SnCdGeO₄ (No. 26) by PBEsol → cell volume per atom 13.1 A^3/atom
Al₃Cu₂ (No. 164), +1% [112̄0] uniaxial strain by r²SCAN → cell volume per atom 14.6 A^3/atom
Re₃S₃Se₂Te (No. 156) by r2SCAN+D3(BJ) (remark: doubtful) → cell volume per atom 19.8 A^3/atom
BaMgZn2Al2 (P-3m1) by r²SCAN → cell volume per atom 22.9 A^3/atom
WTaPd4 (P4/mmm) by r²SCAN → cell volume per atom 15.4 A^3/atom
half-Heusler IrTiAs, -0.5% isotropic strain within the (001) plane by PBEsol → cell volume per atom 16.9 A^3/atom
Hg5S2Se2Te (I-4m2) by HSE06 → cell volume per atom 29.1 A^3/atom
LaOH (F-43m) by HSE06 → cell volume per atom 15.1 A^3/atom
anti-ReO3 copper nitride, +0.8% isotropic strain within the (110) plane by MS-B86bl → cell volume per atom 13.8 A^3/atom [observed: unstrained Cu3N (Pm-3m): volume = 13.87 Å³/atom (diffraction)]
Ba3P2O2Se6 (P-3m1) by PBEsol → cell volume per atom 26.7 A^3/atom
Pt₃SrSi₂ (No. 191) by PBEsol → cell volume per atom 17.3 A^3/atom
ordered Ta₀.₅Nb₀.₅C (No. 59) by PBEsol → cell volume per atom 11.0 A^3/atom
Cu₂LuLaO₂Se₂ (No. 99), +1% isotropic strain within the (100) plane by r²SCAN → cell volume per atom 17.2 A^3/atom
GaHgCdCsSe₄ (No. 5) by LDA → cell volume per atom 29.0 A^3/atom
AgAlTe2 (I-42d), at 2 GPa by r²SCAN → cell volume per atom 29.5 A^3/atom [observed: AgAlTe2 (I-42d) at ambient pressure: volume = 29.31 Å³/atom (diffraction)]
SnInCu (No. 10) by PBEsol → cell volume per atom 20.2 A^3/atom
molybdenum monoarsenide (MoAs) (No. 129) by PBEsol → cell volume per atom 15.3 A^3/atom
InGaAl2P4 (Amm2), -0.5% biaxial strain in the (001) plane by PBEsol → cell volume per atom 21.4 A^3/atom
TiPSe (No. 71) by r2SCAN+rVV10 → cell volume per atom 16.5 A^3/atom
ordered Ba₀.₅Sr₀.₅Mg (No. 123) by vdW-DF3-opt2 → cell volume per atom 37.7 A^3/atom
Ga₂Ir₂YMg (No. 164), -2% isotropic strain within the (0001) plane by HSE06 → cell volume per atom 17.1 A^3/atom
ordered Si₀.₅Ge₀.₅ (No. 199) by GFN1-xTB (tight binding) → cell volume per atom 21.2 A^3/atom
RhSbSe (No. 198), pressure: 10 GPa by PBEsol → cell volume per atom 18.3 A^3/atom
Ge₅SSeTe₃ (No. 8) by r²SCAN → cell volume per atom 25.9 A^3/atom